* Co3Ir3MoTa (space group #6): MACE-MPA-0 (machine-learned potential) (remark: without LO-TO splitting) highest optical phonon frequency at Γ 220 cm⁻¹
* PdAuInSb (space group #216): PET-OMat-S (machine-learned potential) V/N 21 A^3/atom
* GeSi3O8 (space group #5), -0.8% isotropic strain within the (100) plane: rigid-ion Morse (force field) total energy per atom referenced to zero strain 0.160 meV per atom, mean biaxial stress (tension positive) -0.226 GPa
* TiHfPb2O6 (space group #25): r2SCAN calculated Eg^dir 2.744 eV
* WSeTe (space group P-3m1), +2% biaxial strain in the (0001) plane, other dimensions held: r²SCAN+D3(BJ) total energy per atom referenced to zero strain 10.80 meV per atom, mean biaxial stress (tension positive) 3.701 GPa
* A15 SnNb3: r2SCAN V/N 19 A^3/atom [measured: volume = 18.64 Å³/atom (diffraction)]
* CuAuY2Sb4 (space group #115), +3% isotropic strain within the (001) plane: PBEsol strain along the (001) plane normal -3.594 %
* Ta (space group #229): WC mean density of states in a window of roughly ±0.2 eV centred on EF 1.314 states/eV per atom, average band velocity magnitude at EF 6.111 10⁵ m/s
* BaCaHf2O6 (space group Pmm2): PBEsol V/N 14 A^3/atom
* HfGeSiO6 (space group #3): SevenNet-l3i5 (machine-learned potential) V/N 18 A^3/atom
* AlInPAs (space group #6), uniaxial strain ∥ [010]: +1.5%: PET-OMAD-S+D3(BJ) (machine-learned potential) V/N 23 A^3/atom
* CsRbSnI6 (space group F-43m), +1.5% uniaxial strain along [111]: PBEsol total energy per atom referenced to zero strain 0.510 meV per atom, tension-positive uniaxial stress 0.267 GPa